Task: estimate the r2SCAN result for monoclinic Nb2Cu4TlKS8 (Pm) (under biaxial strain of +1% in the (100) plane).
Answer: average high-frequency dielectric constant 5.549 and mean long-wavelength refractive index 2.356

Task: estimate the PBEsol result for trigonal ordered Cd0.5Zn0.5Te (P3m1).
Answer: softest optical mode frequency at q = 0 (negative if unstable) 20.22 cm-1, average lattice thermal conductivity at 300 K 3.790 W m⁻¹ K⁻¹, κ_L (⊥ c, 300 K) 4.060 W m⁻¹ K⁻¹ and mean κ_lat of the monoisotopic crystal at T = 300 K 3.860 W m⁻¹ K⁻¹
Experiment gives Cd0.5Zn0.5Te (alloy, F-43m) a thermal conductivity of 2.473 W/(m K) (295 K, photopyroelectric diffusivity and effusivity).

Task: estimate the PBEsol result for La2PtZnN (P4/mmm).
Answer: E_form -0.8 eV per atom

Q: What does r2SCAN give for monoclinic ordered Mg0.6Zn0.4O (C2/m)?
A: The calculated VBM–CBM gap is 3.3 eV.

Q: What does PET-OMat-S (machine-learned potential) give for Ba2InPO6 (Fm-3m)?
A: The softest optical mode frequency at q = 0 (negative if unstable) is 132.9 cm-1.

Q: What does r2SCAN give for cubic Cr3Ge (Pm-3n) (under biaxial strain of -2% in the (001) plane)?
A: The ρ_calc is 8.312 g/cm³, the mean NN distance is 2.306 Å, the distance from chromium to the closest atom in its first coordination shell is 2.215 Å, the maximum distance from Cr to its first-shell neighbors is 2.793 Å and the out-of-plane strain ε_⊥ for the (001) orientation is 1.195 %.
In the lab, unstrained Cr3Ge (cubic, Pm-3n) shows a density of 7.68 g/cm³.

Q: What does r2SCAN give for InHI (Immm) (remark: doubtful: it relaxed to a cell whose proportions differ from the given one's by over 8%; without LO-TO splitting)?
A: The highest-frequency Γ mode without LO–TO splitting is 4370 cm-1.

Task: estimate the PBEsol result for cubic AlCuAuZr (F-43m).
Answer: softest optical mode frequency at q = 0 (negative if unstable) 103.0 cm-1

Q: What does optB88-vdW give for AlB2-type manganese diboride?
A: The calculated VBM–CBM gap is 0.0 eV.
In experiments on MnB2 (P6/mmm), the band gap is 0 eV (a metal, no gap).

Q: What does PET-OMAD-S (machine-learned potential) give for ZrAuIn (P63/mmc)?
A: The average volume per atom is 20 Å³ per atom.

Task: estimate the PBEsol result for tetragonal KN3 (I4/mcm) (-3% uniaxial strain along [100]).
Answer: E_strain 1.856 meV per atom and longitudinal stress in uniaxial tension (+) or compression (−) -1.228 GPa

Q: What does PET-OMat-S (machine-learned potential) give for rhombohedral Ga7P3As2Sb2 (R3m) (sheared by +1.2% between the [11-20] and [0001] axes)?
A: The softest optical mode frequency at q = 0 (negative if unstable) is 31.21 cm-1.

Task: estimate the HSE12s result for monoclinic Al4Se3Po2 (C2/m).
Answer: average volume per atom 23 Å³ per atom

Q: What does r2SCAN give for InAl5P4As2 (P3m1)?
A: The ρ_calc is 3.275 g/cm³, the mean NN distance is 2.407 Å, the cell parameter a is 3.964 Å, the unit cell dimension c is 19.51 Å and the avg. NN distance at the As site (4 neighbors) is 2.479 Å.

Task: estimate the PBEsol result for monoclinic Si2C3 (C2/m).
Answer: E_form 0.6 eV per atom

Task: estimate the LDA result for tetragonal strontium hafnate (I4/mcm).
Answer: average high-frequency dielectric constant 4.387, mean long-wavelength refractive index 2.094 and Δn (n_e − n_o) 0.031